Computed values

r2SCAN+D3(BJ) gives CoFeSe (space group P-3m1, #164) an average volume per atom of 16 Å³ per atom. PBEsol predicts that Cs2NaScCl6 double perovskite (space group Fm-3m) has an average volume per atom of 28 Å³ per atom. r2SCAN predicts that CdSr2O3 (space group C2/m) has an average volume per atom of 16 Å³ per atom. MACE-MPA-0 (machine-learned potential) gives Nb2Co2GeSi (space group Pmc21) an average volume per atom of 14 Å³ per atom. PET-OMAD-S (machine-learned potential) gives Ba2PtCu (space group P21/m) an average volume per atom of 29 Å³ per atom. HSE06 gives PbCo2La2 (space group R-3m, #166) an average volume per atom of 30 Å³ per atom. PET-OMat-S (machine-learned potential) predicts that germanium disulfide (GeS2) (space group I-42d, #122) (-3% uniaxial strain along [001]) has an average volume per atom of 26 Å³ per atom. Measurements on unstrained GeS2 (I-42d) find a volume of 22.88 Å³/atom (diffraction). PBEsol gives CoMn5 (space group Amm2, #38) an average volume per atom of 10 Å³ per atom. rigid-ion Morse (force field) predicts that BaSr2Mg3O6 (space group C2) has an average volume per atom of 16 Å³ per atom. PBEsol gives NaNCO (space group R3m, #160) (at 12 GPa) an average volume per atom of 11 Å³ per atom. In the lab, NaNCO (R3m) at ambient pressure shows a volume of 13.93 Å³/atom (diffraction). r2SCAN predicts that Os6BSi2 (space group P-62m, #189) has an average volume per atom of 13 Å³ per atom. MACE-MPA-0 (machine-learned potential) predicts that In4Fe3Mn (space group P4/mmm, #123) has an average volume per atom of 17 Å³ per atom. PBEsol gives Al4CuRu (space group C2/m, #12) an average volume per atom of 14 Å³ per atom. HISS gives ordered RuSi0.5Ge0.5 (space group P21, #4) an average volume per atom of 13 Å³ per atom. r2SCAN predicts that Sc5Sb4Se (space group I4/m, #87) has an average volume per atom of 25 Å³ per atom. r2SCAN gives SnGaLiSe4 (space group C2, #5) an average volume per atom of 27 Å³ per atom. r2SCAN+D4 predicts that In4SiS3 (space group P2/c, #13) has an average volume per atom of 22 Å³ per atom. r2SCAN predicts that L12 SnNi3 has an average volume per atom of 13 Å³ per atom. When SnNi3 (Pm-3m) is measured, the volume is 13.03 Å³/atom (diffraction). PET-OMat-S (machine-learned potential) predicts that CaCd2S3 (space group C2/m) has an average volume per atom of 22 Å³ per atom. r2SCAN+D3(BJ) predicts that carbon disulfide (CS2) (space group Pnma, #62) (at 2 GPa) has an average volume per atom of 22 Å³ per atom. MACE-MPA-0 (machine-learned potential) gives ZnAg2Sm (space group C2/c, #15) an average volume per atom of 21 Å³ per atom. rev-vdW-DF2 predicts that Ce2GeBr2 (space group P-3m1, #164) has an average volume per atom of 31 Å³ per atom. PET-OMAD-S (machine-learned potential) gives BiInSe2 (space group Pm, #6) an average volume per atom of 27 Å³ per atom. BLYP predicts that CdAgCsSe2 (space group I-4m2, #119) has an average volume per atom of 33 Å³ per atom.